Computed values

With PET-OMat-S (machine-learned potential), we obtain for Al₃N₂P (Cmc2₁) a compression modulus of 142 GPa.

Calculations on CHfNb (R3m) with GGA-PBEsol yield a compression modulus of 183 GPa.

With GGA-PBEsol, we obtain for zinc-blende BP (F-43m) (+0.75% uniaxial strain along [111]) a compression modulus of 166 GPa. Experiment gives unstrained BP (zinc blende, F-43m) a bulk modulus of 173 GPa (elastic measurements).

Calculations on B₂CLaNi₂ (I4/mmm) with PET-OMAD-S (machine-learned potential) yield a compression modulus of 162 GPa.